Benchmark for K4Mo5O15(SeO3)2·2H2O (C2)

Volume: calculated: r2SCAN meta-GGA 14.53 Å³/atom | expt.: 14.45 Å³/atom (293 K, diffraction)